Computed values

* diboron trioxide in Imm2: r²SCAN bulk modulus B 156 GPa; vs experiment: B2O3 (Cmc21): bulk modulus 169 GPa (powder, synchrotron X-ray diffraction in a diamond anvil cell)
* MnGaAlTe4 in Pmn21: r²SCAN+rVV10 bulk modulus B 31 GPa
* LiSnAs in R-3m: r²SCAN+rVV10 bulk modulus B 44 GPa
* Ti2Mn3CoGa2 in Pn-3m: r²SCAN bulk modulus B 86 GPa
* MgTi3O6 in R-3: r²SCAN bulk modulus B 195 GPa
* TaFeB in P-62m: r²SCAN bulk modulus B 263 GPa
* LiCdBi in F-43m: r²SCAN+D4 bulk modulus B 38 GPa
* KTcO(AsO4) in Pna21: r²SCAN bulk modulus B 77 GPa
* MgSn18S41 in P1: r²SCAN+rVV10 bulk modulus B 22 GPa
* Mn5Co2Al in P4/mmm: r²SCAN bulk modulus B 119 GPa
* CmSI in Pmmn: r²SCAN+rVV10 bulk modulus B 20 GPa
* V5Fe10Ga4Ge in I4/m: r²SCAN bulk modulus B 159 GPa
* La4NiTi2N7 in Immm: r²SCAN bulk modulus B 136 GPa
* Mn2GeC in P63/mmc: r²SCAN bulk modulus B 166 GPa
* Sr2As in R-3m: r²SCAN+rVV10 bulk modulus B 17 GPa
* SrCoGe in I41md: r²SCAN bulk modulus B 55 GPa
* MnAlF7 in C2: r²SCAN+U bulk modulus B 56 GPa
* Nb5Co3 in Im-3m: GGA-PBEsol bulk modulus B 200 GPa
* Fe2NiPdAl4 in R-3m: r²SCAN+rVV10 bulk modulus B 140 GPa
* LaFeSiH in Pnma: r²SCAN bulk modulus B 79 GPa
* Co8Ge in I4/mmm: r²SCAN bulk modulus B 191 GPa
* LiFeSi2O6 in C2: r²SCAN+U bulk modulus B 49 GPa
* AlB2-type TaB2 in P6/mmm: r²SCAN bulk modulus B 317 GPa; vs experiment: bulk modulus 336.3 GPa (AlB2-type hexagonal, powder, equation of state from high-pressure X-ray diffraction)
* Li2CuO2 in Immm: r²SCAN+U+rVV10 bulk modulus B 103 GPa